{"formula": "ordered Hg0.5Zn0.5Te", "sg": "R3m, No. 160", "case": "(0001) plane strained biaxially by +1%", "xc": "PET-OMAD-S (machine-learned potential)", "remark": "without LO-TO splitting", "highest zone-center phonon frequency [cm-1]": 173}
{"formula": "Pd1 Pt1 Si1", "sg": "P3m1, No. 156", "xc": "DFT-PBE", "density of states within about 0.2 eV of the Fermi level [states/eV per atom]": 0.284}
{"formula": "Ba2 O6 Sn1 Zr1", "sg": "P4/mmm, No. 123", "xc": "DFT-PBE", "formation energy [eV/atom]": -2.69}
{"formula": "Ge1 Ir2 Si2", "sg": "I4/mmm, No. 139", "xc": "DFT (LDA)", "volume [Å³/atom]": 15.7}
{"formula": "hexagonal Li3P", "sg": "P63/mmc", "xc": "DFT-PBEsol", "remark": "doubtful", "volume [Å³/atom]": 14.6, "lab value": "volume = 14.63 Å³/atom (167 K, diffraction)"}
{"formula": "CrB-type strontium monosilicide", "xc": "optB88-vdW", "remark": "doubtful", "mean Fermi velocity [10⁵ m/s]": 3.697}
{"formula": "AlB2-type scandium diboride", "case": "[1-100] axis strained uniaxially by -1%", "xc": "DFT-r2SCAN", "remark": "without LO-TO splitting", "highest zone-center phonon frequency [cm-1]": 781}
{"formula": "ordered WS1.5Se0.5", "case": "nanosheet, in-plane strain: +4%, biaxial", "xc": "GFN1-xTB (tight binding)", "mean electron effective mass [m_e]": 0.37}
{"formula": "demicheleite-(Br) (bismuth thiobromide)", "case": "[010] axis strained uniaxially by +2.4%", "xc": "r2SCAN+D3(BJ)", "volume [Å³/atom]": 27.6, "lab value": "unstrained BiSBr (Pnma): volume = 26.00 Å³/atom (diffraction)"}
{"formula": "GeSi5N8", "sg": "R-3m", "xc": "DFT-r2SCAN", "remark": "doubtful", "hole mass (harmonic mean over directions) [m_e]": 1.022}
{"formula": "Au", "sg": "Fm-3m", "xc": "WC", "density of states within about 0.2 eV of the Fermi level [states/eV per atom]": 0.295, "mean Fermi velocity [10⁵ m/s]": 13.11}
{"formula": "K2 O6 Ta1 V1", "sg": "Amm2, No. 38", "case": "(001) plane strained biaxially by -2.25%", "xc": "DFT-HSE06", "calculated smallest direct gap [eV]": 3.970}
{"formula": "θ-Al2Cu", "sg": "I4/mcm, No. 140", "xc": "MACE-MPA-0 (machine-learned potential)", "formation energy [eV/atom]": -0.15, "lab value": "formation enthalpy = -9.75 kcal/mol, or -0.141 eV/atom (298 K)"}
{"formula": "copper germanium telluride", "sg": "Imm2, No. 44", "xc": "DFT-PBEsol", "longest distance from Ge to its first shell of neighbours [Å]": 2.701}
{"formula": "Nb1 O6 Sn2 Zr1", "sg": "R3m, No. 160", "xc": "DFT-PBEsol", "volume [Å³/atom]": 14.0}
{"formula": "O6 Pb2 Sn1 Zr1", "sg": "Fm-3m, No. 225", "case": "pressure: 7.5 GPa", "xc": "DFT-PBEsol", "calculated band gap [eV]": 2.50}